Computed values

RuNiAl₆ [P6̄m2] by LDA => cell volume per atom 14.4 Å^3/atom
BaPbMoWO8 [I-4] by LDA+U => cell volume per atom 14.9 Å^3/atom
CuBS₂ [I4̄2d] by PET-OMAD-S (machine-learned potential) => cell volume per atom 13.8 Å^3/atom
Zr₂TiNbN₄ [C2/m] by PBE => cell volume per atom 11.1 Å^3/atom
HfTiNbN₃ [Imm2] by MACE-MPA-0 (machine-learned potential) => cell volume per atom 10.8 Å^3/atom
SiSe2 [I-42d] by WC => cell volume per atom 25.3 Å^3/atom [measured: SiSe2 (Ibam): volume = 28.28 Å³/atom (diffraction)]
HfTa₂NbC₄ [P1̄] by PBEsol => cell volume per atom 11.2 Å^3/atom
InAg [P4/mmm] by SevenNet-0 (machine-learned potential) (remark: doubtful: it relaxed to a cell whose proportions differ from the given one's by over 8%) => cell volume per atom 21.0 Å^3/atom
CdSnIBr₃ [Cm] by rev-vdW-DF2 => cell volume per atom 33.3 Å^3/atom
SrLaI₄ [C2/c] by PET-OMat-S (machine-learned potential) => cell volume per atom 40.4 Å^3/atom [measured: volume = 38.87 Å³/atom (diffraction)]
In3GaN4 [C2/m] by PBEsol => cell volume per atom 11.8 Å^3/atom
Li6SbAs [R-3m] by PBEsol => cell volume per atom 15.6 Å^3/atom
PdNiGe₂ [P2₁/m] by PBE => cell volume per atom 15.2 Å^3/atom
YScInN3 [I4mm] by PET-MAD-S 1.6 (machine-learned potential) => cell volume per atom 13.0 Å^3/atom
magnesium zirconate [R3c] by rigid-ion Morse (force field) => cell volume per atom 11.7 Å^3/atom
minrecordite (CaZnC₂O₆) by PET-OMAD-S (machine-learned potential) => cell volume per atom 10.7 Å^3/atom
cesium tellurium iodide [Fm3̄m] by LDA => cell volume per atom 41.5 Å^3/atom
Sn2AsI [R-3m] by LDA => cell volume per atom 28.7 Å^3/atom
Sn2SiGeO8 [Pmmm] by WC => cell volume per atom 10.8 Å^3/atom
NaBaBi [P6̄2m] by PET-OMat-S+D3(BJ) (machine-learned potential) => cell volume per atom 36.1 Å^3/atom [measured: volume = 36.16 Å³/atom (diffraction)]
cubic silver oxide by MACE-MPA-0 (machine-learned potential) => cell volume per atom 18.8 Å^3/atom [measured: volume = 17.98 Å³/atom (diffraction)]
cubic calcium fluoride by LDA => cell volume per atom 12.6 Å^3/atom [measured: volume = 13.50 Å³/atom (100 K, diffraction)]
CuInS2 [P3m1] by PET-OMat-S (machine-learned potential) => cell volume per atom 21.8 Å^3/atom [measured: CuInS2 (I-42d): volume = 21.20 Å³/atom (diffraction)]
thallium tetrafluoroaluminate [P4/mmm] by r2SCAN => cell volume per atom 13.9 Å^3/atom [measured: volume = 14.23 Å³/atom (diffraction)]
B27 titanium monosilicide by BLYP => cell volume per atom 15.7 Å^3/atom
diamond cubic silicon [Fd3̄m] by WC => cell volume per atom 20.4 Å^3/atom [measured: volume = 20.02 Å³/atom (300 K, diffraction)]
YSc₄In₃N₈ [Pm] by PBEsol => cell volume per atom 12.1 Å^3/atom
MgZn3O4 [R3m] by SevenNet-l3i5 (machine-learned potential) => cell volume per atom 12.4 Å^3/atom
GeMg₂Se₃ [P3̄m1] by PBE => cell volume per atom 21.7 Å^3/atom
CuNiCo₄S₈ [F4̄3m] by PBEsol => cell volume per atom 14.3 Å^3/atom
CaMgF4 [P4/mmm] by PBE => cell volume per atom 12.2 Å^3/atom
Cd₄SeS₃ [P4̄3m] by PBE => cell volume per atom 27.0 Å^3/atom